First-principles data

WRuCoAl intermetallic (Pmmm) by PET-OMat-S (machine-learned potential) -> lowest zone-centre optic mode frequency (negative when imaginary) 72.35 cm⁻¹
RhCo$_{3}$ intermetallic (P$\bar{6}$m2) by PBEsol (remark: doubtful: the average over energy may be far from the value at the Fermi level itself, and can even change the other way) -> DOS near E$_{F}$ (about ±0.2 eV) 1.119 states/eV per atom
KVN$_{2}$ (potassium vanadium nitride) (Fd$\bar{3}$m) by HSE06 -> B$_{0}$ 119 GPa
CoPd$_{5}$ intermetallic (R32), pressurized to 6 GPa by rSCAN -> magnetization M 0.66 μ_B/atom
SrWO4 (P2/c) by MACE-MPA-0+D3(BJ) (machine-learned potential) -> mean atomic volume 14.3 A^3/atom
MnIrNiAl intermetallic (Pmmm) by PET-OMat-S (machine-learned potential) -> G$_{VRH}$ 64.84 GPa, Young's modulus (Voigt–Reuss–Hill average) 174.1 GPa, Poisson's ratio ν$_{H}$ in the Hill approximation 0.343, longitudinal sound speed in the polycrystalline material 5.071 km s⁻¹, aggregate shear-wave velocity V$_{S}$ 2.481 km s⁻¹, elastic-constant Debye temperature T$_{D}$ 351.8 K
BAl$_{2}$P$_{2}$As (P3m1) by PBEsol -> hole eff. mass (directional harmonic avg.) 0.318 mₑ
Ti$_{4}$Se$_{3}$S (C2) by r2SCAN -> calculated density 5.785 g/cm3, average distance from each atom to its closest neighbor 2.545 Å, unit cell dimension a 4.744 Å, b-axis length 11.75 Å, c-axis lattice parameter 4.743 Å, β angle of the conventional unit cell 90.12 °
RhIn$_{3}$ intermetallic (P4$_{2}$/mnm), pressurized to 8 GPa by r2SCAN -> volumetric change -7.321 %
Mg4Au3Ga (R-3m) by WC -> DOS near E$_{F}$ (about ±0.2 eV) 0.286 states/eV per atom
Co2CuAl4 (R-3m) by MACE-MPA-0 (machine-learned potential) -> B$_{0}$ 143 GPa
PbH$_{2}$S$_{2}$ (P$\bar{3}$m1) by rVV10 -> G$_{VRH}$ 7.00 GPa, Young's modulus (Voigt–Reuss–Hill average) 18.82 GPa, c$_{11}$ 35.79 GPa, c$_{12}$ 23.08 GPa, c$_{13}$ 13.87 GPa
BaCaCo2O8 (C2) by SOGGA -> DOS near E$_{F}$ (about ±0.4 eV) 0.432 states/eV per atom, spin polarization near E$_{F}$ -77.76 %, largest on-site spin moment 0.665 μ_B
Ti$_{4}$FeRh intermetallic (P4/mmm) by OFR2 -> E$_{form}$ -0.43 eV per atom
CsKCa2As2 (P4mm) by LDA+SOC -> m$_{e}$* 0.24 mₑ
Cu3Bi (I4/mmm) by PET-OMat-S (machine-learned potential) -> lowest zone-centre optic mode frequency (negative when imaginary) 45.52 cm⁻¹
Ca$_{3}$GeO$_{5}$ (I4/mcm) by r2SCAN -> calculated minimum direct energy gap 3.551 eV
C$_{10}$H$_{6}$F$_{2}$N$_{4}$ (P$\bar{1}$) by HSE06+D3 -> calculated minimum direct energy gap 2.546 eV
4H-ZnS, uniaxial strain ε = -2% along [1$\bar{1}$00] by PET-MAD-S 1.6 (machine-learned potential) -> mean atomic volume 19.4 A^3/atom [experiment: unstrained ZnS (4-layer polytype, P63mc): volume = 19.81 Å³/atom (diffraction)]
SiSn (P$\bar{4}$m2) by r2SCAN -> mean atomic volume 27.0 A^3/atom
Y3CuS6 (P-1) by PBEsol -> G$_{VRH}$ 25.92 GPa, Young's modulus (Voigt–Reuss–Hill average) 68.50 GPa, Poisson's ratio ν$_{H}$ in the Hill approximation 0.322, longitudinal sound speed in the polycrystalline material 4.911 km s⁻¹, aggregate shear-wave velocity V$_{S}$ 2.519 km s⁻¹, elastic-constant Debye temperature T$_{D}$ 303.3 K
Co$_{3}$Fe intermetallic (Pmmn) by PBEsol -> calculated bandgap energy 0.00 eV
YMoN$_{2}$ (yttrium molybdenum nitride) (R$\bar{3}$m) by vdW-DF-cx (remark: doubtful: it includes the strain energy of another functional's geometry) -> E$_{form}$ -1.40 eV per atom
Mo$_{2}$RhPt intermetallic (Cmmm), sheared by +2.25% between the [100] and [010] axes by PBEsol -> DOS near E$_{F}$ (about ±0.2 eV) 0.755 states/eV per atom, mean Fermi velocity ⟨v$_{F}$⟩ 4.511 10⁵ m/s, strain energy 4.760 meV per atom, shear stress τ 4.653 GPa
RuMo$_{5}$Cu$_{2}$ intermetallic (P$\bar{6}$m2) by HSE06 -> calculated bandgap energy 0.00 eV
BAl$_{4}$N$_{2}$P$_{3}$ (I$\bar{4}$m2) by MACE-MPA-0 (machine-learned potential) (remark: without LO-TO splitting) -> highest-frequency Γ mode without LO–TO splitting 527 cm⁻¹
TiNb4Mo (F-43m), on the lattice of TiV4Mo by PET-OMat-S (machine-learned potential) -> G$_{VRH}$ 70.87 GPa, Young's modulus (Voigt–Reuss–Hill average) 200.8 GPa, c$_{11}$ 460.7 GPa, c$_{12}$ 374.2 GPa, c$_{44}$ 98.67 GPa, Poisson's ratio ν$_{H}$ in the Hill approximation 0.417
RaNiCl$_{6}$ (radium nickel chloride) (R$\bar{3}$m) by r2SCAN -> calculated minimum direct energy gap 0.228 eV
Hf4ZrMn5 (P4/mmm) by r2SCAN -> calculated density 9.936 g/cm3, average distance from each atom to its closest neighbor 2.849 Å, unit cell dimension a 3.316 Å, c-axis lattice parameter 16.41 Å, mean distance between the Mn site and its first-shell neighbors 2.972 Å
Mg4TiAg5 (P4/mmm) by LAK -> magnetization M 0.11 μ_B/atom
Ga$_{7}$AlTe$_{3}$Se$_{5}$ (P3m1), under biaxial strain of -1.5% in the (0001) plane by LDA -> calculated minimum direct energy gap 0.677 eV
SbInF$_{6}$ (R$\bar{3}$) by r2SCAN (remark: doubtful) -> hole eff. mass (directional harmonic avg.) 1.714 mₑ